First-principles data

Compound	Space group	Case	experiment	Functional	Calculated smallest direct gap [eV]
FLiNP	R3m	using the LiAsNF cell parameters	-	LDA	1.658
Cd$_{3}$STe$_{2}$	Cm	at p = 1 GPa	-	r²SCAN	0.742
Cu$_{3}$LiO$_{2}$	R-3m	-	-	HSE	2.689
Se$_{4}$SnZr	P-3m1	-	-	PBE+D3(BJ)	0.793
AlGa$_{2}$P$_{3}$	P3m1	+1% strain applied along the [0001] axis	-	GW (G0W0 from PBE)	2.707
lanthanum yttrium sulfide	P3m1	+1% strain applied along the [11-20] axis	unstrained LaYS3 (P21/m): band gap 2.0 eV (at an unstated temperature)	HSE06@PBE	3.099
Ba$_{2}$S$_{6}$TaY	Fm-3m	at p = 4 GPa	-	PBE0@PBE	1.960
BiSbSe$_{4}$Sn	-	2D sheet	-	HSEsol	1.122
YTaO4	Cmmm	-	YTaO4 (C2/c): optical gap 5.0 eV (single crystal, absorption edge from Tauc plots of polarized transmittance)	GGA-PBEsol	2.700
bismuth(III) telluride	-	2D sheet, uniaxial ε = +1% along the shortest lattice translation	-	GLLB-SC	1.985
AlCu$_{2}$O$_{4}$Sc	C2/m	-	-	LDA	2.032
zircon-type lutetium orthophosphate	I4$_{1}$/amd	-	band gap 8.27 eV (approximate value)	r²SCAN	6.872
SSeZr	P-3m1	-	-	HSEsol	1.328
Mo$_{3}$S$_{8}$W	P-6m2	-	-	LAK	1.648
Lu2CdS4	Fd-3m	+1.6% biaxial strain in the (001) plane, other dimensions held	unstrained Lu2CdS4 (Fd-3m): band gap 2.5 eV (powder, 300 K, optical)	HSE06@PBE	2.166
Cu2AlGaO4	P-3m1	-	-	GW (G0W0 from PBE)	3.041